First-principles data

Compound  Space group  System  Method  Remark  Result  expt.
monoclinic Sc5ZrN6(010) surface  No. 12  film thickness 14.3 Å  DFT-PBEsol  -  work function Φ 2.39 eV  -
tetragonal RbLiWO4(100) surface  No. 82  film thickness 5.8 Å  SG4  doubtful: it includes the strain energy of another functional's geometry  surface energy σ 0.20 J/m²  -
tetragonal ordered CdSe0.8Te0.2(100) surface  No. 82  film thickness 19.5 Å  DFT-PBEsol  -  conduction band minimum below the vacuum level 4.95 eV  -
orthorhombic ordered YSc0.5In0.5N2  No. 25  point defect V_Y^× (site 2 of 2), 32-atom simulation cell  DD-RSH-CAM  doubtful  cell spin magnetic moment 0.250 μB; maximum spin magnetic moment on a single atom 0.469 μB  -
tetragonal SrAl2Te4  No. 125  -  DFT-PBEsol  doubtful  total (electronic + ionic) dielectric constant 11.7  -
rhombohedral ordered Sn0.125Ge0.75Si0.125  No. 146  point defect Ge_Sn^×, 32-atom simulation cell, with respect to the elemental phases  PET-MAD-S 1.6 (machine-learned potential)  -  formation energy E_f 0.61 eV  -
Ag4Cu  -  (001) film, approx. thickness: 9 Å, orientation: {111} (parent cubic basis), substitution: Zn for outermost Ag  DFT-PBEsol  doubtful  density of states within about 0.2 eV of the Fermi energy 0.346 states/eV per atom  -
triclinic Ga6PAs2Sb3  No. 1  point defect Si_Sb (site 3 of 3), 1 of 6 replaced  TPSS  doubtful: it includes the strain energy of another functional's geometry  substitution energy E_sub 0.50 eV  -
TiNbSi2As2  P4mm  Mo substituting for Ti, 1 in 4  DFT-r2SCAN  -  substitution energy E_sub 0.88 eV  -
Ta2BP  P63/mmc  neutral P interstitial, 32-atom cell  DFT-r2SCAN  -  density of states within about 0.4 eV of the Fermi energy 0.279 states/eV per atom  -
BaPdIn  C2/m  -  PET-OMat-S (machine-learned potential)  -  V/N 30.5 A^3/atom  -
hexagonal GaAl2As3(10-10) surface  No. 186  film thickness 10.4 Å  PBEsol+D3(BJ)  -  calculated electronic band gap 1.24 eV  -
cubic ScFe4Ga  No. 216  -  DFT-r2SCAN  -  a 6.921 angstrom  -
hexagonal TiRhP(10-10) surface  No. 189  film thickness 10.8 Å  DFT-r2SCAN  doubtful: it includes the strain energy of another functional's geometry  surface energy σ 2.36 J/m²  -
tetragonal Mg2FeO4  No. 141  point defect V_O^×, 28-atom simulation cell  DFT-r2SCAN  -  maximum host-atom displacement 1.015 angstrom  -
trigonal Y3GeTe2(10-10) surface  No. 164  film thickness 11.0 Å  DFT-PBEsol  -  surface energy σ 1.17 J/m²  -
trigonal Nb2TiSiC4  No. 156  -  DFT-r2SCAN  -  density of states within about 0.4 eV of the Fermi energy 0.411 states/eV per atom  -
MnGeCl4  C2/m  neutral Cl-on-Ge antisite, 36-atom cell  DFT-r2SCAN  -  cell spin magnetic moment 29 μB; maximum spin magnetic moment on a single atom 4.538 μB  -
hexagonal Bi2Ge3O9  No. 176  point defect Ga_Ge, 1 of 6 replaced  DFT-r2SCAN  -  substitution energy E_sub 1.67 eV  -
AlPS4  C2/m  -  DFT (LDA)  -  direction-averaged hole mass mh (harmonic mean) 1.106 mₑ  -
hexagonal BaAl4O7  No. 176  -  DFT-r2SCAN  -  C44 88.63 GPa; isotropic Poisson ratio (VRH) 0.263; longitudinal sound speed in the polycrystalline material 8.276 km/s; transverse acoustic velocity vT in polycrystalline form 4.696 km/s; Debye temperature derived from elastic moduli 687.3 K  -
AuCu3-type TmPt3  -  -  PBEsol+SOC  -  density of states within about 0.2 eV of the Fermi energy 2.847 states/eV per atom; maximum spin magnetic moment on a single atom 1.484 μB; magnitude of the largest atomic orbital magnetic moment 2.673 μB  -
TaWMo4RuIr  Pmm2  -  DFT-PBEsol  -  heat of formation -0.08 eV atom⁻¹  -
TbPd2Sn  Fm-3m  -  DFT-PBEsol  -  a 6.697 angstrom; theoretical density 10.85 g/cm³; average nearest-neighbour interatomic distance 2.900 angstrom; shortest interatomic contact 2.900 angstrom  a = 6.736 Å (diffraction)
tetragonal Mg2Y3Sc  No. 123  -  DFT-r2SCAN  -  a 3.714 angstrom; unit-cell edge length c 12.30 angstrom; theoretical density 3.525 g/cm³; average nearest-neighbour interatomic distance 3.324 angstrom; shortest interatomic contact 3.314 angstrom  -
rhombohedral Sc2CdSnO6  No. 146  point defect Sn_Cd^×, 40-atom simulation cell  DFT (LDA)  -  calculated largest Eg near the Fermi energy 1.543 eV; calculated occupied-unoccupied gap 1.438 eV  -
tetragonal Ca2Ru2O7  No. 141  point defect Se_Ru, 1 of 8 replaced  BEEF-vdW  -  substitution energy E_sub 1.67 eV  -
cubic Mo3Ir  No. 223  point defect Li_Ir, 1 of 8 replaced  DFT-HSE06  doubtful: it includes the strain energy of another functional's geometry  substitution energy E_sub 1.50 eV  -
monoclinic MgAg2SnSe4  No. 5  -  DFT (LDA)  doubtful: the gap is so narrow that the bands may be inverted  direction-averaged hole mass mh (harmonic mean) 0.115 mₑ  -
tetragonal Ag2LiPO4  No. 82  -  PBE0  -  calculated electronic band gap 3.52 eV  -
tetragonal ordered AgCl0.5I0.25Br0.25  No. 82  -  DFT-HSE06  -  calculated electronic band gap 2.40 eV  -
hexagonal NbNi3(10-10) surface  No. 194  film thickness 8.8 Å  DFT-HSE06  -  calculated electronic band gap 0.00 eV  -